Calculated properties

[GLLB-SC] CsCl-type CsAu in Pm-3m, P = 4 GPa: calculated lowest direct bandgap = 2.591 eV
[PW91] BiInS3 in R3c: calculated lowest direct bandgap = 1.447 eV; vs observed: BiInS3 (Pnma): band gap 1.3 eV (film, 500 nm, optical absorption)
[r²SCAN] CuAu-ordered Ga2AsSb, (001) biaxial strain, ε = +1.2%: calculated lowest direct bandgap = 0.192 eV; vs observed: unstrained GaAs0.5Sb0.5 (alloy, F-43m): band gap 0.81 eV
[HSE06@PBE] Si2GeN4 in P1: calculated lowest direct bandgap = 5.316 eV